First-principles data

ordered Ga0.5Al0.5P (Pm) (ordering with Pm symmetry, 56% of pairs unlike) was studied in PET-MAD-S 1.6 (machine-learned potential), where its volume per atom equals 20 Å3/atom. Se (P3121) (under 4.5 GPa pressure) was studied in PET-OMAD-S (machine-learned potential), where its volume per atom equals 22 Å3/atom. As measured, Se (P3121) at ambient pressure has a volume of 26.10 Å³/atom (diffraction). TiNb7N8 (P2/m) was studied in PET-OMat-S (machine-learned potential), where its volume per atom equals 11 Å3/atom. Al6PAs5 (P3m1) was studied in GFN1-xTB (tight binding), where its volume per atom equals 22 Å3/atom. Ta2VMn (P2/m) (+2% biaxial strain in the (001) plane) was studied in LDA, where its volume per atom equals 15 Å3/atom. Mg2CdZnO4 (Cm) was studied in PBE, where its volume per atom equals 13 Å3/atom. Y4MgZnSe8 (F-43m) (at 2 GPa) was studied in PBE, where its volume per atom equals 27 Å3/atom. Within PBEsol, 4H-SiC (P63mc) is found to have a volume per atom of 10 Å3/atom. Experiment gives SiC (R3m) a volume of 10.33 Å³/atom (diffraction). TiGeSi4N8 (F-43m) was studied in PET-MAD-S 1.6+D3(BJ) (machine-learned potential), where its volume per atom equals 9 Å3/atom. Within SevenNet-l3i5 (machine-learned potential), Li2NbBiO6 (R-3) is found to have a volume per atom of 12 Å3/atom. SnSiO4 (Cmmm) (+1.2% biaxial strain in the (010) plane) was studied in rigid-ion Morse (force field), where its volume per atom equals 10 Å3/atom. Ga4Al2P5As (Cm) ((001) in-plane biaxial strain of -1%) was studied in GFN1-xTB (tight binding), where its volume per atom equals 22 Å3/atom. ordered PbS0.75Se0.25 (Fmmm) was studied in SevenNet-l3i5 (machine-learned potential), where its volume per atom equals 28 Å3/atom. CsYOS (Pmm2) was studied in MACE-MPA-0 (machine-learned potential), where its volume per atom equals 31 Å3/atom. Within SevenNet-l3i5+D3(BJ) (machine-learned potential), Ba2SrTi3O9 (Pmm2) (ε_[001] = -2.4%, uniaxial) is found to have a volume per atom of 13 Å3/atom. H2Hg2SiO5 (Imm2) was studied in r2SCAN, where its volume per atom equals 14 Å3/atom. Within LDA+U, cubic RbZnF3 is found to have a volume per atom of 13 Å3/atom. When RbZnF3 (P63/mmc) is measured, the volume is 14.50 Å³/atom (diffraction). Cd2HgS2Se (P3m1) was studied in PBE, where its volume per atom equals 27 Å3/atom. PtPdGeSi (P21/m) ((100) in-plane biaxial strain of -1%) was studied in optB88-vdW, where its volume per atom equals 16 Å3/atom. Cu2Mn2AsSb (P4mm) was studied in PBEsol, where its volume per atom equals 15 Å3/atom. Within rev-vdW-DF2, PbBeSSe (P-6m2) is found to have a volume per atom of 25 Å3/atom. Within PW91, Si2CGe (Pm) (under 4.5 GPa pressure) is found to have a volume per atom of 15 Å3/atom. Within PBE, TiAl (R-3m) is found to have a volume per atom of 17 Å3/atom. Tl5Sb4Bi (I-4m2) was studied in PET-OMAD-S (machine-learned potential), where its volume per atom equals 37 Å3/atom. SrTiO3 (Amm2) was studied in MACE-MPA-0 (machine-learned potential), where its volume per atom equals 12 Å3/atom. Measurements on SrTiO3 (Pm-3m) find a volume of 11.85 Å³/atom (diffraction). Within LDA, Zr3NbO8 (Pmm2) is found to have a volume per atom of 11 Å3/atom. Within PET-OMat-S (machine-learned potential), BaMg2Pb2 (P4/nmm) ((001) in-plane biaxial strain of +0.75%) is found to have a volume per atom of 32 Å3/atom. When unstrained BaMg2Pb2 (P4/nmm) is measured, the volume is 30.27 Å³/atom (diffraction). Within PET-OMAD-S (machine-learned potential), trigonal K2GeF6 is found to have a volume per atom of 14 Å3/atom. As measured, K2GeF6 (P-3m1) has a volume of 14.13 Å³/atom (diffraction). Within r²SCAN+rVV10, CaTiO3 (R3m) is found to have a volume per atom of 12 Å3/atom. Experiment gives CaTiO3 (Pnma) a volume of 11.17 Å³/atom (diffraction). Ga3AlP2As2 (Pm) (-0.8% biaxial strain in the (001) plane) was studied in LDA, where its volume per atom equals 21 Å3/atom. BaSrTi2O6 (P4mm) (-1.2% uniaxial strain along [100]) was studied in rigid-ion Morse (force field), where its volume per atom equals 12 Å3/atom. HfSi (Cmmm) was studied in PBE, where its volume per atom equals 18 Å3/atom. When HfSi (Pnma) is measured, the volume is 16.97 Å³/atom (diffraction).